{"compound": "HfPdSi", "space_group": "Pnma", "method": "GGA-PBE", "remark": "doubtful: it includes the strain energy of another functional's geometry", "ΔE_f [eV/atom]": -0.94}
{"compound": "AuPb4Rh", "space_group": "#97", "system": "(001) biaxial strain, ε = -1%", "method": "GGA-PBE", "lattice strain perpendicular to the (001) planes [%]": 0.992}
{"compound": "AgAlCu2", "space_group": "#44", "system": "-1.6% [001] uniaxial strain", "method": "GGA-PBEsol", "longest Ag bond length in the first coordination shell [Å]": 2.796, "mean ε_trans [%]": 0.699}
{"compound": "PZT 50/50", "space_group": "#107", "method": "GGA-PBE", "elastic stiffness c33 [GPa]": 27.06, "elastic stiffness c44 [GPa]": 28.17, "VRH Poisson's ratio": 0.288, "isotropic aggregate V_P [km s⁻¹]": 3.227, "polycrystalline shear wave velocity [km s⁻¹]": 1.761, "Debye temperature from elastic constants [K]": 239.5}
{"compound": "CdGeN2", "space_group": "P3m1", "method": "PET-OMat-S (machine-learned potential)", "elastic stiffness c44 [GPa]": 39.79}
{"compound": "Ta3CN2", "space_group": "Amm2", "system": "-2.4% biaxial strain in the (001) plane", "method": "PET-OMat-S (machine-learned potential)", "ΔE vs. the undeformed cell [meV/atom]": 27.15, "mean biaxial stress (tension positive) [GPa]": -15.82}
{"compound": "NbS4Se4W3", "space_group": "#6", "system": "[010] axis strained by +1.5%, remaining dimensions unchanged", "method": "GFN1-xTB (tight binding)", "average DOS within approximately ±0.4 eV of the Fermi level [states/eV per atom]": 0.310, "ΔE vs. the undeformed cell [meV/atom]": 1.961, "uniaxial normal stress (compression negative) [GPa]": 2.284}
{"compound": "CdMg2O4Zn", "space_group": "#123", "method": "AM05", "lowest zone-center optical phonon frequency (negative if imaginary) [cm⁻¹]": 106.9}
{"compound": "D03 LaMg3", "method": "GGA-PBE", "calculated E_gap [eV]": 0.00, "measured": "band gap 0 eV (a metal, no gap)"}
{"compound": "Na8CrAs4", "space_group": "Fd-3m", "method": "GGA-PBE", "cell volume per atom [Å3/atom]": 25.1}
{"compound": "gallium nitride", "space_group": "#42", "method": "HSE06@PBE", "calculated E_gap [eV]": 1.89, "measured": "GaN (wurtzite, P63mc): band gap 3.5 eV"}
{"compound": "B2NP", "space_group": "P-6m2", "system": "at 3 GPa", "method": "PBE+D3(BJ)", "remark": "without LO-TO splitting", "highest-frequency Γ mode without LO–TO splitting [cm⁻¹]": 1366}
{"compound": "Ca2FeVO6", "space_group": "P4/mmm", "method": "GGA-PBE", "average DOS within approximately ±0.2 eV of the Fermi level [states/eV per atom]": 0.275, "degree of spin polarisation around E_F [%]": -36.51, "largest on-site spin moment [μ_B]": 2.639}
{"compound": "Ga2PdPt", "space_group": "#123", "method": "GGA-PBEsol", "remark": "without LO-TO splitting", "highest-frequency Γ mode without LO–TO splitting [cm⁻¹]": 202}
{"compound": "ordered TiS1.5Se0.5", "system": "nanosheet, using the Hf2S3Se cell parameters", "method": "HSE", "remark": "doubtful: the cells may differ in a second way, such as a distortion that only some of them made, so their differences needn't come from the stated change", "electron affinity χ [eV]": 5.28}
{"compound": "Ag6Mo", "space_group": "#225", "system": "-1.5% [111] uniaxial strain", "method": "GGA-PBEsol", "average DOS within approximately ±0.2 eV of the Fermi level [states/eV per atom]": 0.500, "degree of spin polarisation around E_F [%]": -5.43, "largest on-site spin moment [μ_B]": 2.310, "ΔE vs. the undeformed cell [meV/atom]": 1.013, "uniaxial normal stress (compression negative) [GPa]": -1.302}
{"compound": "w-indium nitride", "method": "PET-OMAD-S+D3(BJ) (machine-learned potential)", "VRH shear modulus G [GPa]": 48.43, "VRH-averaged elastic modulus E [GPa]": 130.1, "elastic stiffness c11 [GPa]": 208.8, "elastic stiffness c12 [GPa]": 113.4, "elastic stiffness c13 [GPa]": 95.97, "elastic stiffness c33 [GPa]": 220.4, "measured": "C12 104 GPa (298 K); InN (P63mc): C11 225 GPa (film, grazing-incidence inelastic x-ray scattering), C13 108 GPa (film, grazing-incidence inelastic x-ray scattering), C33 265 GPa (film, grazing-incidence inelastic x-ray scattering)"}
{"compound": "hafnium silicate", "space_group": "#115", "method": "PET-OMat-S (machine-learned potential)", "cell volume per atom [Å3/atom]": 10.4, "measured": "HfSiO4 (I41/amd): volume 10.73 Å³/atom (diffraction)"}
{"compound": "ordered W0.5Mo0.5Se2", "space_group": "#187", "system": "(0001) biaxial strain, ε = +1%", "method": "PBE+D3(BJ)", "lattice strain perpendicular to the (0001) planes [%]": -0.390}
{"compound": "N8TaV7", "space_group": "#42", "method": "PET-OMat-S (machine-learned potential)", "bulk modulus [GPa]": 348}
{"compound": "Mo3SeTe7W", "space_group": "#156", "system": "[11-20] axis strained by +3%, remaining dimensions unchanged", "method": "rev-vdW-DF2", "uniaxial normal stress (compression negative) [GPa]": 3.513}
{"compound": "GeMgO4Zn2", "space_group": "#8", "method": "GGA-PBE", "calculated density [g/cm^3]": 4.736, "average distance from each atom to its closest neighbor [Å]": 1.957, "lattice constant a [Å]": 12.13, "unit cell dimension b [Å]": 3.303, "lattice parameter c [Å]": 5.584, "angle between the a and c axes of the conventional cell [°]": 113.9}
{"compound": "S4SnTi", "space_group": "#156", "method": "PET-MAD-S 1.6+D3(BJ) (machine-learned potential)", "ΔE_f [eV/atom]": -1.07}
{"compound": "PtPdSn8", "space_group": "C222", "method": "GGA-PBE", "cell volume per atom [Å3/atom]": 24.7}